Within PBEsol, In4AlAs2Bi3 (Imm2) is found to have an atomic volume of 32.5 Å^3/atom. Ni2InSn (P63/mmc) was studied in BEEF-vdW, where its atomic volume equals 16.8 Å^3/atom. AgPd2Mg (P4/mmm) was studied in r2SCAN, where its atomic volume equals 15.8 Å^3/atom. Within vdW-DF-C09, IrSF (P3m1) is found to have an atomic volume of 14.7 Å^3/atom. Sn2Cu3S2 (R-3m) was studied in HSE06, where its atomic volume equals 17.9 Å^3/atom. TaMo7 (P4/mmm) was studied in r2SCAN, where its atomic volume equals 15.9 Å^3/atom. TiTa2Al4 (I4/mmm) was studied in AM05, where its atomic volume equals 16.8 Å^3/atom. Within HSE06, VZrHf2N4 (Pmmm) is found to have an atomic volume of 11.2 Å^3/atom. YBaSe2F (P4/mmm) ((001)-plane biaxial strain: -1%) was studied in BEEF-vdW, where its atomic volume equals 27.5 Å^3/atom. Within LDA, TiMg2O4 (C2/m) is found to have an atomic volume of 11.4 Å^3/atom. Within vdW-DF-cx, Re2SSe3 (P-3m1) is found to have an atomic volume of 19.0 Å^3/atom. Within r2SCAN, ZnIn2Zr3 (P4/mmm) is found to have an atomic volume of 20.7 Å^3/atom. Within BEEF-vdW, HfCo2B2 (I4/mmm) is found to have an atomic volume of 10.2 Å^3/atom. NbGa3 (I4/mmm) was studied in PBEsol, where its atomic volume equals 15.4 Å^3/atom. When it is measured, the volume is 15.69 Å³/atom (diffraction). Within optPBE-vdW, InTlCaBr4 (Cm) is found to have an atomic volume of 34.9 Å^3/atom. Cd3PbS4 (Cm) ((100)-plane biaxial strain: +1%) was studied in MACE-MPA-0 (machine-learned potential), where its atomic volume equals 27.8 Å^3/atom. Al2InP3 (P6322) (-1.2% biaxial strain in the (10-10) plane) was studied in HSE06, where its atomic volume equals 17.4 Å^3/atom. SnAgBa (P-6m2) was studied in r2SCAN, where its atomic volume equals 31.5 Å^3/atom. PdMoNb (P4/nmm) ((001)-plane biaxial strain: +1%) was studied in CHGNet 0.3.0 (machine-learned potential), where its atomic volume equals 16.6 Å^3/atom. Within r2SCAN, ScBa2O3F (P4/nmm) (uniaxial [001] strain of -2.4%) is found to have an atomic volume of 16.6 Å^3/atom. BiSnIn5Sb2Te (P1) was studied in r2SCAN, where its atomic volume equals 36.4 Å^3/atom. Within LDA, Al3Ga3P2Sb4 (P3m1) (uniaxial [11-20] strain of +1.5%) is found to have an atomic volume of 25.5 Å^3/atom. Within r2SCAN, beta-Sn (I41/amd) is found to have an atomic volume of 27.6 Å^3/atom. Experimentally, it has a volume of 27.05 Å³/atom (diffraction). Within PBEsol, CuPdO2 (C2/m) is found to have an atomic volume of 12.6 Å^3/atom. Within PBEsol, BiYMn2O6 (R3) is found to have an atomic volume of 11.6 Å^3/atom. NiTi2La (P4/mmm) was studied in r²SCAN+rVV10, where its atomic volume equals 18.5 Å^3/atom. Within vdW-DF3-opt2, rock-salt GaN (Fm-3m) is found to have an atomic volume of 9.6 Å^3/atom. Measurements on GaN (P63mc) find a volume of 11.52 Å³/atom (diffraction). Within PET-OMAD-S (machine-learned potential), PbInNa2 (F-43m) is found to have an atomic volume of 27.2 Å^3/atom. Ga5CuZr3 (P-62m) was studied in r2SCAN, where its atomic volume equals 17.1 Å^3/atom. Cu2LiAu (P4/mmm) was studied in PET-OMAD-S (machine-learned potential), where its atomic volume equals 12.8 Å^3/atom. Pb4Sb2O (I4/mmm) was studied in MACE-MPA-0 (machine-learned potential), where its atomic volume equals 28.9 Å^3/atom. AuTi4SiN2 (P-6m2) was studied in PET-OMat-S (machine-learned potential), where its atomic volume equals 13.0 Å^3/atom.